DFT (LDA) predicts that the (010) face of marcasite FeTe₂ (space group Pnnm, No. 58) (15.2 Å slab) (remark: doubtful) has a calculated band gap of 0.00 eV. When bulk FeTe2 (Pnnm) is measured, the band gap is 0.92 eV (thermal gap).

SevenNet-0 (machine-learned potential) predicts that the (110) surface of ZrCoBi (space group F-43m) (10.9 Å film) has a surface energy of 1.06 J/m².

DFT (PBE) predicts that Sc substituting for Ti in TiNbGe4 (space group C2) (1 in 5) has a density of states within about 0.4 eV of the Fermi level of 0.485 states/eV per atom.

DFT (PBE) gives Mg₄Zn₄Te₇Se (space group Pm, No. 6) a density of 4.434 g/cm³, a mean distance to the nearest neighbour of 2.681 Å, a lattice constant a of 7.665 Å, a lattice constant b of 4.434 Å, a lattice constant c of 14.67 Å and a β of the conventional cell of 90.01 °.

DFT (PBE) gives a Hg atom occupying an In lattice site in Hf₂InC MAX phase (1 out of 8) a density of states within about 0.4 eV of the Fermi level of 0.305 states/eV per atom.

DFT (r2SCAN) gives the (010) face of NbMnP (space group Pnma, No. 62) (7.1 Å slab) a net magnetic moment of 0.93 μB per atom.

DFT (LDA) gives In2Si2O7 (space group C2/m) a volume of 11.8 Å³ per atom. In experiments on In2Si2O7 (C2/m), the volume is 11.89 Å³/atom (300 K, diffraction).

DFT (PBEsol) gives a neutral Zr monovacancy in ZrSeF₂ (space group P4/mmm, No. 123) (vs. pure elements, 32 atoms/cell) a formation energy of 4.86 eV.

HSE06@PBE predicts that the (010) face of monoclinic Ga₂S₃ (space group Cc, No. 9) (13.1 Å slab) has an ionization potential of 6.86 eV.

BLYP predicts that CuAlF₄ (space group Cmmm, No. 65) has a calculated band gap of 0.72 eV.

PBE+D3(BJ) gives a Se atom occupying a Br lattice site in AuBr (space group P4₂/ncm, No. 138) (+1.2% biaxial strain in the (001) plane, 1/16 doping) a lattice constant a of 4.256 Å, a lattice constant c of 12.07 Å, a mean distance from the doped site to its 2 nearest neighbours of 2.395 Å and a change in volume per atom of -0.654 %.

PBE+D3(BJ) gives the (010) surface of AlBNP (space group Cm) (4.6 Å film) a calculated band gap of 0.00 eV.

DFT (r2SCAN) predicts that the (100) surface of KLaTi2O6 (space group I-42m) (8.2 Å film) has an ionization potential of 6.35 eV.

DFT (PBE) predicts that the (112̄0) face of ordered ZnS₀.₅Se₀.₅ (space group R3m, No. 160) (5.8 Å slab) has a calculated band gap of 2.18 eV.

PBE0@PBE gives NaYS₂ (space group R3̄m, No. 166) a calculated smallest direct gap of 5.000 eV.

DFT (PBEsol) gives the (100) face of MnP (space group Pnma, No. 62) (5.1 Å slab) a work function of 4.93 eV.

DFT (LDA) predicts that a sheet of TiSSe (space group P3m1, No. 156) (number of layers: 2) has a density of states within about 0.2 eV of the Fermi level of 0.251 states/eV per atom.

DFT (PBEsol) predicts that the (112̄0) face of ordered Sn₀.₅Ge₀.₂₅Si₀.₂₅ (space group R3m, No. 160) (H-capped slab of thickness 6.4 Å) has a surface energy relative to the bulk and H2 molecules of 0.360 J/m².

DFT (PBEsol) predicts that the (101̄0) face of NaBaBi (space group P6̄2m, No. 189) (22.3 Å slab) has an electron affinity of 2.38 eV.

r2SCAN+D4 gives a sheet of gamma-GaSe (space group R3m) (1 layer) a hole mass (harmonic mean over directions) of 2.903 m_e.

PBE+D3(BJ) gives a S atom occupying an I lattice site (site 4 of 4) in BiI (space group P1̄, No. 2) (1 out of 16) a lattice constant a of 4.367 Å, a lattice constant b of 7.382 Å, a lattice constant c of 19.85 Å, a mean distance from the doped site to its 2 nearest neighbours of 2.635 Å and a change in volume per atom of -2.432 %.

DFT (LDA) predicts that Na₃In₂CoO₆ (space group C2/m, No. 12) has a calculated smallest direct gap of 1.094 eV.

DFT (PBEsol) predicts that BaSrPI (space group R3m, No. 160) has a volume of 35.9 Å³ per atom.

DFT (PBE) predicts that ordered In₀.₅Al₀.₅N (space group P3m1, No. 156) (remark: doubtful: it includes the strain energy of another functional's geometry) has a formation energy of -0.50 eV per atom.